fluorite-type strontium chloride (Fm-3m)
functional: PBEsol
conduction-band effective mass: 0.38 m₀

TaGaN2 (P3m1), on the lattice of TaAlN2
functional: PBEsol
⟨d_NN⟩: 1.947 Å
average nearest-neighbor distance at the 4-coordinate Ga site: 1.911 Å

CdZnSe2 (P-4m2), -3% uniaxial strain along [001]
functional: PBEsol
single-crystal elastic constant C33: 72.39 GPa
single-crystal elastic constant C44: 28.54 GPa
E_strained − E_unstrained: 2.563 meV/atom
Poisson's ratio (Voigt–Reuss–Hill average): 0.349
longitudinal sound speed in the polycrystalline material: 3.951 km/s
polycrystalline transverse sound velocity: 1.902 km/s

ordered Cs0.75Na0.25F (Pm-3m)
functional: PBE
remark: doubtful
directionally averaged hole effective mass (harmonic mean): 1.855 m₀

Al2NiMo (Fm-3m)
functional: r2SCAN
atomic volume: 13.4 Å^3/atom

hexagonal indium nitride, biaxially strained by +1.5% in the (0001) plane
functional: PET-MAD-S 1.6 (machine-learned potential)
E_strained − E_unstrained: 5.419 meV/atom
average in-plane normal stress (+ tensile, − compressive): 3.643 GPa

Al2CuCo (Fm-3m)
functional: r2SCAN
atomic volume: 12.0 Å^3/atom

B2NP (P3m1), +2.4% axial strain in the [1-100] direction
functional: GFN1-xTB (tight binding)
E_strained − E_unstrained: 5.956 meV/atom
uniaxial tensile stress (negative in compression): 8.321 GPa

GaSrGeH (P3m1)
functional: PET-OMAD-S (machine-learned potential)
atomic volume: 18.5 Å^3/atom

Ru2GeHf (P4/mmm)
functional: PBE
remark: doubtful
average DOS within approximately ±0.2 eV of the Fermi level: 0.305 states/eV per atom

Al3Pt2 (P-3m1)
functional: LDA
enthalpy of formation: -1.02 eV/atom
measured: formation enthalpy -475 kJ/mol (quoted from the de Boer and Pretorius compilations)

Ni2Ti3 (P-3m1)
functional: PBEsol
average DOS within approximately ±0.2 eV of the Fermi level: 1.368 states/eV per atom
spin polarization ratio near the Fermi energy: 10.59 %
Hill-averaged shear modulus G_H: 32.98 GPa
isotropic Young's modulus in the Voigt–Reuss–Hill (VRH) scheme: 91.78 GPa
single-crystal elastic constant C11: 188.2 GPa
single-crystal elastic constant C12: 125.6 GPa